Simulation summary

SCAN gives cubic PbTiO3 (optimization started from an orthorhombic Pmmm cell) (remark: doubtful: it includes the strain energy of another functional's geometry) an energy difference ΔE with respect to the Pm-3m phase of -0.01 meV per atom.
PBE gives Sn3GeSi2N8 [Pm] (+1% uniaxial strain along [001]) a d_max from Ge to its first coordination shell of 1.878 angstrom and an average lateral strain of -0.354 %.
SCAN gives NbRu [Cmmm] a calculated electronic band gap of 0.00 eV.
PBE+D3(BJ) predicts that HfPtS2Se2 [P2/m] (remark: without LO-TO splitting) has a highest-frequency Γ mode without LO–TO splitting of 320 1/cm.
rev-vdW-DF2 predicts that ZrS3 [P2_1/m] has a cell volume per atom of 20.7 A^3/atom.
PBEsol gives PdAg7 [Pmm2] a cell volume per atom of 16.4 A^3/atom.
PBE gives Sb2FeGaO6 [R3] (ε_biax = -1% in the (0001) plane) (remark: doubtful: the k-points may have missed a band edge, or a crossing of bands) a hole conductivity effective mass (directional harmonic mean) of 1.984 m_0.
PET-OMat-S (machine-learned potential) predicts that NiAuSn6Bi2 [P2] has a formation energy of -0.05 eV atom⁻¹.
r²SCAN predicts that HfVO4 [Pmc2_1] (uniaxial [001] strain of -0.5%) has a density of states within about 0.4 eV of the Fermi energy of 0.142 states/eV per atom, a spin polarization P close to the Fermi level of 98.33 % and a highest spin moment of any atom of 1.062 μ_B.
PBE gives ZnSiN2 [P-6m2] a cell volume per atom of 10.3 A^3/atom.
r2SCAN0 gives YSc2AlN4 [P4/mmm] a calculated direct gap Eg,dir of 2.268 eV.
PET-MAD-S 1.6 (machine-learned potential) gives AuTlTe2 [I-4m2] a formation energy of -0.03 eV atom⁻¹.
PBE predicts that rutile RuO2 ((001) plane strained biaxially by -3.6%, remaining dimensions unchanged) has a density of states within about 0.2 eV of the Fermi energy of 0.493 states/eV per atom.
r2SCAN+rVV10 predicts that C7Si5 [Cm] (remark: doubtful: it includes the strain energy of another functional's geometry) has a formation energy of 0.38 eV atom⁻¹.
PET-OMat-S (machine-learned potential) gives Ru2CoNiSi8 [P4mm] a formation energy of -0.35 eV atom⁻¹.
PET-MAD-S 1.6 (machine-learned potential) gives CsSbI4 [Cmmm] a cell volume per atom of 54.9 A^3/atom.
PBE gives Co3Cu3Sn2 [R3m] a net magnetic moment μ of 0.41 μB/atom.
PET-MAD-S 1.6 (machine-learned potential) predicts that Zr3Ge3N8 [R3] ((0001) plane strained biaxially by +2%, remaining dimensions unchanged) has a strain energy per atom of 7.172 meV per atom and an average in-plane stress (tensile positive) of 3.921 GPa.
Measurements on Gd3Au3Sb4 (I-43d) find a = 9.864 Å (Au3Y3Sb4 type). PBE+U predicts that Gd3Au3Sb4 [I-43d] has a lattice parameter a of 10.01 angstrom.
rev-vdW-DF2 gives Al3Fe [Pm-3m] (ε_biax = -2.4% in the (110) plane) (remark: doubtful) a cell volume per atom of 13.1 A^3/atom.
LDA gives Fe3GaO6 [R3] (ε_biax = +0.5% in the (0001) plane) a highest spin moment of any atom of 3.643 μ_B.
PET-OMAD-S (machine-learned potential) gives Ga4P3As [Cm] (-3% uniaxial strain along [010]) a strain energy per atom of 6.945 meV per atom and a stress along the uniaxial loading direction (positive for tension) of -3.663 GPa.
PBE predicts that Mg3ZnO4 [P-43m] has a lowest zone-centre optic mode frequency (negative when imaginary) of 179.6 1/cm, a mean high-frequency relative permittivity of 3.356, an orientationally averaged refractive index in the long-wavelength limit of 1.832 and a birefringence Δn (ne − no) of 0.000.
PBEsol predicts that Ta4Cr2N3 [C2/m] has a mean Cr-site bond distance (CN = 3) of 2.007 angstrom.
PBE gives CuAu-ordered InGaP2 [P-4m2] a lattice parameter a of 4.041 angstrom, a c lattice constant of 5.765 angstrom, a density of 4.347 g cm⁻³, an average nearest-neighbour interatomic distance of 2.449 angstrom, a minimum first-shell coordination distance d_min of Ga of 2.415 angstrom and a d_max from Ga to its first coordination shell of 2.415 angstrom.
As measured, BN (F-43m) has a volume of 5.91 Å³/atom (diffraction). PBE predicts that BN [F-43m] has a cell volume per atom of 6.0 A^3/atom.
PET-OMat-S (machine-learned potential) gives Na2TaNbN4 [C2/m] a cell volume per atom of 12.2 A^3/atom.
r²SCAN predicts that InAlPSb [R3m] (at 3 GPa) has a cell volume per atom of 26.3 A^3/atom.
PET-OMat-S+D3(BJ) (machine-learned potential) predicts that Ba2ZrTiO6 [P4/mmm] (uniaxial [110] strain of -1.5%) has a strain energy per atom of 2.486 meV per atom and a stress along the uniaxial loading direction (positive for tension) of -3.835 GPa.
SevenNet-l3i5 (machine-learned potential) predicts that HfZr4N5 [C2/m] has a formation energy of -1.74 eV atom⁻¹.
LAK gives B20 PtGa a cell volume per atom of 15.4 A^3/atom.
In experiments on unstrained CrN (orthorhombic antiferromagnetic, Pnma), the ordered moment is 2.36 μB (for Cr, neutron diffraction). PBEsol predicts that CrN [P-6m2] (on the lattice of WN) has a density of states within about 0.2 eV of the Fermi energy of 0.917 states/eV per atom, an avg. Fermi velocity vF of 2.705 10⁵ m/s, a spin polarization P close to the Fermi level of -1.89 % and a highest spin moment of any atom of 0.345 μ_B.